Computed values

Formula  Symmetry  System  Theory  Remark  Result  lab value
δ-WN  P-6m2  +1% uniaxial strain along [1-100]  PBE  -  volume per atom 10.4 Å³ per atom  unstrained WN (P-6m2): volume = 10.23 Å³/atom (diffraction)
Hf3Si3N8  Imm2  -  r2SCAN  -  longest Hf–neighbour distance in the first coordination sphere 2.218 Å  -
Ga3NPAs  P3m1  +2.4% biaxial strain in the (11-20) plane  r2SCAN  -  near-Fermi-level density of states (DOS, window half-width ≈ 0.2 eV) 0.075 states/eV per atom  -
ZrGeSi2O8  P3m1  -  r2SCAN  -  a-axis length 5.469 Å; lattice parameter c 9.582 Å; volumetric mass density 2.328 g/cm³; mean distance to the closest neighbouring atom 1.673 Å  -
ordered Sn0.1Si0.4Ge0.5  R3m  -3% equibiaxial strain in (0001)  PBE  -  out-of-plane strain ε_⊥ for the (0001) orientation 1.354 %  -
L12 AuAg3  -  at the lattice parameters of Ag3In  PBEsol  doubtful  average v_F 10.49 10⁵ m/s  -
AlB5P6  Amm2  -  rev-vdW-DF2  -  volumetric mass density 2.152 g/cm³; mean distance to the closest neighbouring atom 1.892 Å; a-axis length 7.104 Å; lattice parameter b 3.301 Å; lattice parameter c 17.56 Å; average distance from the P site to the atoms in its nearest-neighbour shell 1.890 Å  -
wurtzite ZnSe  P63mc  -  r2SCAN+D3(BJ)  -  calculated energy gap 1.93 eV  band gap = 2.8 eV (wurtzite, 0 K, direct)
YAlO3  R-3c  -3.6% uniaxial strain along [0001], other dimensions held  PBEsol  -  E_strain 16.70 meV atom⁻¹; longitudinal stress in uniaxial tension (+) or compression (−) -14.91 GPa  -
ordered InGa0.5Al0.5O3  P-6m2  -1% equibiaxial strain in (0001)  PBE  -  E_strain 2.235 meV atom⁻¹; average in-plane stress (tensile positive) -3.143 GPa  -
ordered Cd0.4Zn0.6S0.6Se0.4  R3m  -  PET-MAD-S 1.6 (machine-learned potential)  -  Hill-averaged shear modulus G_H 23.10 GPa; Young's modulus (Voigt–Reuss–Hill average) 61.58 GPa  -
cubic Ba2BiTaO6  Fm-3m  +1% uniaxial strain along [111]  r2SCAN  doubtful  hole conductivity effective mass (directional harmonic mean) 0.360 m₀  -